{"formula": "AlAuTe2", "sg": "P3m1", "case": "ε_biax = -1.2% in the (0001) plane", "xc": "DFT (PBEsol)", "lattice parameter a [Å]": 4.375, "lattice constant c [Å]": 7.190, "calculated density [g/cm3]": 6.677, "average nearest-neighbor distance ⟨dNN⟩ [Å]": 2.633, "shortest center-to-vertex distance in the Al coordination polyhedron [Å]": 2.573, "distance from Al to its farthest first-shell neighbor [Å]": 2.750}
{"formula": "ordered In0.5Ga0.5P", "sg": "Cm", "case": "+1.5% [100] uniaxial strain, lateral dimensions fixed", "xc": "DFT (PBE)", "hole effective mass mh* harmonically averaged over directions [m_0]": 0.164, "E_strained − E_unstrained [meV/atom]": 1.912, "uniaxial stress (+ tensile, − compressive) [GPa]": 1.798}
{"formula": "spinel Cr2S4Zn", "xc": "DFT (r2SCAN)", "calculated density [g/cm3]": 3.950, "average nearest-neighbor distance ⟨dNN⟩ [Å]": 2.353, "lattice parameter a [Å]": 10.00, "mean distance d_avg of the 4 nearest atoms from the Zn site [Å]": 2.331, "experiment": "density 4.045 g/cm³ (kalininite, spinel, natural mineral with minor Cu, V and Sb, calculated from X-ray cell), a = 9.94 Å (H1_1 (spinel type), diffraction)"}
{"formula": "As7Ga3In4", "sg": "R3m", "xc": "DFT (LDA)", "remark": "doubtful: it includes the strain energy of another functional's geometry", "formation energy per atom [eV per atom]": -0.2}
{"formula": "CdCl2-type Br2Cd", "xc": "SevenNet-0+D3(BJ) (machine-learned potential)", "isotropic shear modulus μ (Hill approximation) [GPa]": 8.28, "VRH Young's modulus [GPa]": 21.68, "elastic tensor component C11 [GPa]": 44.31, "elastic tensor component C12 [GPa]": 17.78, "elastic tensor component C13 [GPa]": 9.67, "elastic tensor component C33 [GPa]": 21.33}
{"formula": "ordered InP0.25As0.75", "sg": "P-43m", "case": "+1.6% [111] uniaxial strain", "xc": "GFN1-xTB (tight binding)", "E_strained − E_unstrained [meV/atom]": 1.216, "uniaxial stress (+ tensile, − compressive) [GPa]": 0.930}
{"formula": "L10 CoPt", "sg": "P4/mmm", "case": "spins alternating (001) planes", "xc": "rSCAN", "net magnetic moment μ [μ_B/atom]": 0.0, "experiment": "CoPt (P4/mmm): net moment 1.2 μB/atom"}
{"formula": "Li2Pb2Mg2O5", "sg": "P-3m1", "xc": "DFT (PBE)", "average volume per atom [A^3/atom]": 12}
{"formula": "Cl3K2Na", "sg": "P-3m1", "case": "ε_biax = +1.5% in the (0001) plane", "xc": "MACE-MPA-0 (machine-learned potential)", "average volume per atom [A^3/atom]": 30}
{"formula": "LiTlZn2", "sg": "I4/mmm", "xc": "WC", "mean density of states in a window of roughly ±0.2 eV centred on EF [states/eV per atom]": 0.324, "mean Fermi velocity ⟨vF⟩ [10⁵ m/s]": 10.89}
{"formula": "InSb2ScTe6", "case": "2D sheet", "xc": "DFT (LDA)", "remark": "doubtful", "work function φ [eV]": 5.0}
{"formula": "ordered Sn0.125Ge0.125Si0.75", "sg": "P-42m", "case": "+1.5% [110] uniaxial strain", "xc": "HSE06@PBE", "theoretical bandgap energy [eV]": 0.7}
{"formula": "cubic antiperovskite AsBa3N", "case": "+0.5% [111] uniaxial strain", "xc": "DFT (PBEsol)", "remark": "without LO-TO splitting", "highest-frequency Γ mode without LO–TO splitting [cm-1]": 118}
{"formula": "Se", "sg": "C2/m", "xc": "PBE+D3(BJ)", "average volume per atom [A^3/atom]": 22, "experiment": "Se (P21/c): volume 28.47 Å³/atom (173 K, diffraction)"}
{"formula": "BIN2Sr2", "sg": "R-3m", "xc": "GLLB-SC", "electron effective mass m* [m_0]": 0.43}
{"formula": "AlCoMnTa", "sg": "F-43m", "case": "+1.5% [110] uniaxial strain", "xc": "DFT (r2SCAN)", "remark": "doubtful: it includes the strain energy of another functional's geometry", "E_strained − E_unstrained [meV/atom]": 6.364}
{"formula": "Nb2InC MAX phase", "sg": "P63/mmc", "xc": "LAK", "theoretical bandgap energy [eV]": 0.0, "experiment": "band gap 0 eV (a metal, no gap)"}
{"formula": "Al4O5", "sg": "Cmcm", "case": "under an applied pressure of 10 GPa", "xc": "MACE-MPA-0 (machine-learned potential)", "average volume per atom [A^3/atom]": 10}
{"formula": "niccolite (AsNi)", "case": "+2.25% [11-20] uniaxial strain, lateral dimensions fixed", "xc": "DFT (LDA)", "remark": "doubtful", "mean Fermi velocity ⟨vF⟩ [10⁵ m/s]": 5.190}
{"formula": "O8SiSnZn4", "sg": "I-4", "case": "keeping the Zn4GeSiO8 lattice", "xc": "DFT (PBEsol)", "remark": "doubtful", "hole effective mass mh* harmonically averaged over directions [m_0]": 4.203}
{"formula": "Nb3S5Se", "case": "sheet", "xc": "DFT (PBE)", "remark": "doubtful", "work function φ [eV]": 5.8}
{"formula": "CrSb5Ti10", "sg": "I422", "xc": "DFT (PBE)", "average volume per atom [A^3/atom]": 18}
{"formula": "sphalerite (SZn)", "case": "ε_biax = -1% in the (111) plane", "xc": "WC", "remark": "without LO-TO splitting", "highest-frequency Γ mode without LO–TO splitting [cm-1]": 293, "experiment": "unstrained SZn (F-43m): highest zone-centre phonon 277.5 cm⁻¹ (16 K, Raman scattering)"}
{"formula": "AsCo3Fe3P2", "sg": "Pm", "xc": "DFT (PBE)", "mean density of states in a window of roughly ±0.2 eV centred on EF [states/eV per atom]": 0.650, "spin polarisation of the electronic states near the Fermi level [%]": -72.56, "largest local magnetic moment (spin contribution) [Bohr magnetons]": 2.134}